DD-r2SCANH with spin-orbit coupling run on silver aluminum sulfide (AgAlS2) [P3m1] finished: computed VBM–CBM gap = 3.22 eV [experiment: AgAlS2 (I-42d): band gap = 3.13 eV (single crystal, room-temperature gap)]
r2SCAN run on B5 Ca3 La3 O15 [P6_3mc] finished: volumetric mass density = 4.50 g/cm^3, E_compound − E_competing phases = -11 meV per atom, cohesive energy = 6.79 eV/atom